{"compound": "Ni₄ZnO₅(100)", "space_group": "C2/m, #12", "system": "8.5 Å film", "method": "HISS", "remark": "not the ground state", "largest spin moment on one atom [μB]": 1.738}
{"compound": "Mn₂SbVO₆", "space_group": "P2₁/c, #14", "method": "r²SCAN+rVV10", "remark": "not the ground state", "largest spin moment on one atom [μB]": 4.356}
{"compound": "Ho2O3", "space_group": "P-3m1", "system": "(0001) surface, 11.5 Å film", "method": "DFT-PBEsol", "remark": "not the ground state", "largest spin moment on one atom [μB]": 3.857}
{"compound": "double perovskite In₂MnNiO₆", "method": "HSEsol", "largest spin moment on one atom [μB]": 2.825, "experiment": "ordered moment = 3 μB (for Mn, 1.5 K, neutron powder diffraction)"}